First-principles data

When AgLiC₂ in P-6m2 (+1.5% equibiaxial strain in (0001)) is calculated with DFT (PBEsol), the effective mass of electrons is 0.31 m₀. When ZnAg₂SiS₄ in Pc (under 6 GPa) is calculated with DFT (PBEsol), the effective mass of electrons is 0.21 m₀. Experimentally, CdSe (F-43m) has an electron mass of 0.119 m_e (film, doped, 10.5 nm, 4.2 K, cyclotron resonance). When zinc-blende CdSe in F-43m is calculated with GLLB-SC, the effective mass of electrons is 0.09 m₀. We ran DFT (PBEsol) on Mg₆S₃Se₂Te in R3m and found that its effective mass of electrons is 0.22 m₀. We ran DFT (PBEsol) on HfAgBaNaS₄ in P-42c and found that its effective mass of electrons is 0.75 m₀. When Hf₂ZrBaO₇ in C2 is calculated with HSE06 hybrid DFT (remark: doubtful), the effective mass of electrons is 0.87 m₀. We ran DFT-LDA on Ga₆Ca₄O₁₂S in I-43m and found that its effective mass of electrons is 0.41 m₀. We ran r2SCAN meta-GGA on polar orthorhombic zirconium dioxide (-3% equibiaxial strain in (010)) and found that its effective mass of electrons is 1.63 m₀. We ran DFT (PBEsol) on BaAl2ZrO6 in I-42m and found that its effective mass of electrons is 2.14 m₀. When La₂MgTe₄ in R-3m is calculated with DFT-LDA, the effective mass of electrons is 0.55 m₀. When CdMgS₂ in P3m1 is calculated with DFT-LDA, the effective mass of electrons is 0.18 m₀. When Zn₅BeSe₂Te₄ in P3m1 is calculated with MVS, the effective mass of electrons is 0.24 m₀. When USrO4 in R-3m is calculated with r2SCAN meta-GGA (remark: doubtful: two programs disagree under PBEsol), the effective mass of electrons is 3.42 m₀. When copper germanium selenide (Cu₂GeSe₃) in Cmc2₁ is calculated with TASK, the effective mass of electrons is 0.09 m₀. We ran DFT (PBEsol) on Al₂InP₃ in C2/m (under 0.5 GPa) (remark: doubtful) and found that its effective mass of electrons is 0.21 m₀. We ran rev-vdW-DF2 on WSSe in P3m1 (-0.75% equibiaxial strain in (0001)) and found that its effective mass of electrons is 0.45 m₀. When FeCuBr₂I₂ in P1 (+1% equibiaxial strain in (010)) is calculated with DFT (PBEsol), the effective mass of electrons is 2.39 m₀. When C₆H₂B₂Cl₂Se₄ in P-1 (under 2 GPa) is calculated with rVV10, the effective mass of electrons is 1.06 m₀. When In₄ZnMgO₈ in Amm2 is calculated with DFT (PBEsol), the effective mass of electrons is 0.16 m₀. When AgRuF₆ in P-31c (under 10 GPa) is calculated with r2SCAN meta-GGA, the effective mass of electrons is 2.18 m₀. When Al₆GaP₂As₅ in Imm2 is calculated with r2SCAN meta-GGA (remark: doubtful), the effective mass of electrons is 0.36 m₀. We ran GLLB-SC on Zn₅MgSe₂Te₄ in P3m1 (-2.4% equibiaxial strain in (0001)) and found that its effective mass of electrons is 0.14 m₀. We ran r2SCAN+D3(BJ) on Sn₂S₃Se in P3m1 (+3% biaxial (0001) strain at constant perpendicular cell length) and found that its effective mass of electrons is 0.42 m₀. We ran r2SCAN+D4 on Bi₂SbGaS₆ in R3m (under 3 GPa) and found that its effective mass of electrons is 0.26 m₀.